DFT results

Within HSE06, defect chalcopyrite HgIn2Se4 is found to have a calculated VBM–CBM gap of 1.45 eV. Experiment gives it a band gap of 1.45 eV.
Within HSE06, Mg2 O5 Te1 in #63 is found to have a calculated VBM–CBM gap of 4.17 eV.
Ba1 Br1 N1 Sr1 in #160 was studied in HSE06, where its calculated VBM–CBM gap equals 2.51 eV.
Within HSE06, Li2CdGeSe4 in I-4 is found to have a calculated VBM–CBM gap of 2.80 eV. As measured, Li2CdGeSe4 (Pna21) has a band gap of 2.5 eV (powder, diffuse reflectance).
Ba1 La2 Se4 in #122 was studied in G0W0 with spin-orbit coupling, where its calculated VBM–CBM gap equals 3.01 eV.
Within HSE06, B10 Cs1 H4 Na1 O18 in #7 is found to have a calculated VBM–CBM gap of 7.67 eV.
Within r2SCAN+rVV10, K1 S1 Tl1 in #11 is found to have a calculated VBM–CBM gap of 1.84 eV.
Ag1 Sc1 Se2 in #164 was studied in HSE06+D3, where its calculated VBM–CBM gap equals 1.33 eV.
Ge1 Hf1 Te4 in #36 was studied in HSE06, where its calculated VBM–CBM gap equals 0.70 eV. In the lab, Ge1 Hf1 Te4 (Cmc21) shows an optical gap of 0.6 eV (assuming an indirect gap, at room temperature, from a Tauc plot of absorption).
Within HSE06, In2 S3 in #9 is found to have a calculated VBM–CBM gap of 2.13 eV. Measurements on In2 S3 (I41/amd) find a band gap of 2.12 eV (powder, optical characterisation).
Within HSE06, Mg3Nb6O11 in P-3m1 is found to have a calculated VBM–CBM gap of 1.22 eV.
Within HSE06, rhombohedral Al4C3 in #166 is found to have a calculated VBM–CBM gap of 2.16 eV. In experiments on it, the band gap is 2.3 eV (single crystal, optical absorption).
Within r2SCAN+rVV10, Cd1 In1 Sb1 Te1 in #31 is found to have a calculated VBM–CBM gap of 0.57 eV.
Zr2Mn4P3 in Amm2 was studied in r2SCAN, where its calculated VBM–CBM gap equals 0.00 eV.
Ga2GeSe in I-42d was studied in DD-r2SCANH with spin-orbit coupling, where its calculated VBM–CBM gap equals 1.21 eV.
Within r2SCAN, Ag2 Cl3 Li1 in #164 is found to have a calculated VBM–CBM gap of 2.34 eV.
Within r2SCAN, B4 Be1 Cr5 in #83 is found to have a calculated VBM–CBM gap of 0.00 eV.
SiBr2Cl2 in C2/c was studied in rev-vdW-DF2, where its calculated VBM–CBM gap equals 4.17 eV.
Within HSE06, Ge1 Li2 Te3 in #9 is found to have a calculated VBM–CBM gap of 1.37 eV.
Within HSE06, F6 Ir1 Zn1 in #148 is found to have a calculated VBM–CBM gap of 2.10 eV.
Within HSE06, Ga2 Mg2 Se5 in #164 is found to have a calculated VBM–CBM gap of 1.38 eV.
Ca1 Cr1 F6 in #148 was studied in HSE06, where its calculated VBM–CBM gap equals 3.32 eV.
Within HSE06, ZrSiPo in P4/nmm is found to have a calculated VBM–CBM gap of 0.00 eV.
Within HSE06, Ag2 Ge1 Te4 Zn1 in #82 is found to have a calculated VBM–CBM gap of 0.92 eV.